## Sr4Li4Cu3AgO8 in Pm
HSE06 results
volume per atom: 14.5 Å³/atom

## Au5Ag in #189
EAM (force field) results
volume per atom: 16.9 Å³/atom

## Y2Cu4Al3Ga in #38
PET-OMAD-S (machine-learned potential) results
volume per atom: 16.9 Å³/atom

## Ca2MgPd2 in #71
PBEsol results
volume per atom: 22.1 Å³/atom

## Ta2NbWRu2 in Cmmm
r2SCAN results
volume per atom: 16.1 Å³/atom

## CaRhP in #109
PBEsol results
volume per atom: 18.7 Å³/atom

## ZrTiV3Ir in R3m
optB88-vdW results
volume per atom: 15.8 Å³/atom

## MnFe3Ni8 in #69
PET-OMat-S (machine-learned potential) results
volume per atom: 11.2 Å³/atom

## ε-HFeO2
SevenNet-l3i5 (machine-learned potential) results
volume per atom: 8.6 Å³/atom
measured: volume = 8.19 Å³/atom (diffraction)

## K2TlBr3 in Immm
HSE06 results
volume per atom: 37.6 Å³/atom

## LaScTiIr2 in #119
r²SCAN+D3(BJ)-ATM results
volume per atom: 20.8 Å³/atom

## Heusler MnFe2Al in Fm-3m
PET-OMat-S (machine-learned potential) results
remark: not the ground state
volume per atom: 11.5 Å³/atom

## SrBiCuS2Te in #63
PBEsol results
volume per atom: 25.8 Å³/atom

## LaZr2Ga2 in #139
r2SCAN results
volume per atom: 23.8 Å³/atom

## BaFeP in #129
MACE-MPA-0 (machine-learned potential) results
volume per atom: 25.1 Å³/atom

## Mo2Cr3C2 in #12
PET-OMat-S (machine-learned potential) results
volume per atom: 10.5 Å³/atom

## HfCoNiIn in #216
LDA results
remark: doubtful
volume per atom: 14.3 Å³/atom

## La3Pt2Cu4 in #12
WC results
volume per atom: 20.6 Å³/atom

## K2AgAuS2 in #12
r2SCAN results
volume per atom: 26.9 Å³/atom

## ZrGe2 in P21/m
mBEEF results
volume per atom: 17.8 Å³/atom
measured: ZrGe2 (Cmcm): volume = 17.78 Å³/atom (diffraction)

## ScZrTiAl in #129
r2SCAN results
volume per atom: 19.7 Å³/atom

## PdGeS in Pca21
PBEsol results
volume per atom: 16.8 Å³/atom

## LaY3Hf2Zr2O14 in #12
r2SCAN results
volume per atom: 13.3 Å³/atom

## Sc4ZrZn in #123
PBEsol results
volume per atom: 21.6 Å³/atom

## Cs2Hg2Br2I3Cl in Pm
HSE06 results
remark: doubtful: it relaxed to a cell whose proportions differ from the given one's by over 8%
volume per atom: 48.8 Å³/atom

## PbZrO3 (lead zirconate) in #38
PBEsol results
volume per atom: 14.5 Å³/atom
measured: volume = 14.36 Å³/atom (diffraction)

## CuGaS2 in C2/m
PBEsol results
volume per atom: 18.9 Å³/atom
measured: CuGaS2 (I-42d): volume = 18.75 Å³/atom (diffraction)

## Pt2Co5Al7 in #10
BEEF-vdW results
volume per atom: 12.6 Å³/atom

## Ti4AuZn in #123
r2SCAN results
volume per atom: 16.5 Å³/atom

## Ti3Se in #82
r2SCAN results
volume per atom: 16.2 Å³/atom

## MgLaIrSi2 in #119
r2SCAN results
volume per atom: 18.6 Å³/atom

## Mg2Pt2ZnIn in P-4m2
MS-PBEl results
volume per atom: 19.9 Å³/atom